First-principles data

Formula; Space group; Case; lab value; Theory; Remark; Result
KCNS; Pbcm; O substituting for N, 1 in 8; -; DFT-r2SCAN; -; "lattice constant a 6.713 Å; lattice parameter b 6.659 Å; lattice parameter c 7.502 Å; average nearest-neighbor distance at the doped site 1.223 Å; atomic volume change ΔΩ/Ω0 -0.042 %"
CsCl-type MgAu; -; -; -; DFT-PBEsol; -; B0 94 GPa
monoclinic ZrO2; -; -; volume 11.74 Å³/atom (diffraction); DFT-r2SCAN; -; atomic volume 11.8 Å3/atom
monoclinic Ti3Nb2CN4; Cm; Ta_Nb defect (next to 2 C and 4 N), 1 of 6 replaced; -; DFT-PBEsol; -; DOS within ~0.4 eV of EF 0.398 states/eV per atom
trigonal ZrTa2C3; P-3m1; neutral Ta_Zr defect, 24 atoms/cell; -; DFT-PBE; -; "average displacement of first-nearest-neighbor atoms away from the defect site -0.048 Å; maximum change in position of a host atom 0.048 Å"
monoclinic Ge2SeTe; Cm; -; -; DFT-PBEsol; -; computed min. direct gap 0.417 eV
monoclinic LuScTaNbO8; P2; -; -; MACE-MPA-0 (machine-learned potential); -; B0 153 GPa
monoclinic CuAl6(100); C2/m; d_slab = 11.2 Å; -; DFT-PBEsol; -; surface energy σ 1.09 J m-2
monoclinic GaAlO3; Cm; -; GaAlO3 (alloy, R-3c): band gap 6.45 eV (film, XPS energy-loss onset); HSE06+D3(BJ); -; "computed largest Eg near the Fermi energy 5.043 eV; computed E_LUMO − E_HOMO 5.043 eV"
monoclinic PtPdSe2S2; Pc; -; -; DFT-PBEsol; doubtful: it includes the strain energy of another functional's geometry; ΔEf -0.26 eV/atom
hcp Zn; P6_3/mmc; -; volume 15.21 Å³/atom (diffraction); DFT (LDA); -; atomic volume 13.9 Å3/atom
monoclinic NbAsBr; Cm; -; -; DFT-PBE; doubtful: the cells may differ in a second way, such as a distortion that only some of them made, so their differences needn't come from the stated change; "density 5.657 g/cc; nearest-neighbor distance averaged over all atoms 2.593 Å; lattice constant a 18.86 Å; lattice parameter b 3.379 Å; lattice parameter c 7.189 Å; angle β between the conventional lattice vectors a and c 107.8 °"
tetragonal CsO2(100); I4/mmm; d_slab = 4.5 Å; -; PBE+D3; -; DOS within ~0.2 eV of EF 2.144 states/eV per atom
orthorhombic CoNiSi2(110); Pmm2; d_slab = 6.6 Å; -; DFT (LDA); -; "DOS within ~0.2 eV of EF 0.630 states/eV per atom; largest on-site spin moment 0.000 μ_B"
orthorhombic TiNbGe2(010); Cmmm; d_slab = 9.4 Å; -; DFT-PBEsol; -; "nearest-neighbor distance averaged over all atoms 2.607 Å; film thickness measured between the outermost atomic centers 7.026 Å; shortest interatomic distance d_min 2.589 Å"
BiSbSeS2; -; atomically thin sheet; -; DFT-PBE; doubtful; electron affinity (EA) 5.14 eV
cubic VNiSi; F-43m; -; -; DFT-PBE; -; minimum optical phonon frequency ω_min at the Γ point (imaginary modes negative) 268.9 cm-1
orthorhombic ZrTiPt2Si2(100); Pmn2_1; d_slab = 3.8 Å; -; DFT-r2SCAN; -; "nearest-neighbor distance averaged over all atoms 2.532 Å; film thickness measured between the outermost atomic centers 2.545 Å; shortest interatomic distance d_min 2.465 Å"
rhombohedral CdZn4S5; R3m; -; -; DFT-PBEsol; -; "hole effective mass (harmonic mean over directions) 0.518 m_e; shear modulus (VRH average) 29.14 GPa; VRH Young's modulus 77.24 GPa; C11 113.1 GPa; C12 55.82 GPa"
monoclinic MnVSi2; P2_1; -; -; DFT-PBEsol; -; net magnetic moment μ 0.18 μB/atom
GaTeCl; Pnnm; sheet, 3 layers; -; PBE0@PBE; -; ionization potential (IP) 7.32 eV
trigonal Cd3SSe2; P-3m1; -; -; PET-MAD-S 1.6 (machine-learned potential); -; ΔEf -0.68 eV/atom
trigonal Ti2NCl; P-3m1; -; -; MACE-MPA-0 (machine-learned potential); doubtful: it relaxed to a cell whose proportions differ from the given one's by over 8%; minimum optical phonon frequency ω_min at the Γ point (imaginary modes negative) 111.0 cm-1
trigonal WMo2(11-20); P-3m1; d_slab = 11.2 Å; -; DFT-PBE; -; work function 4.59 eV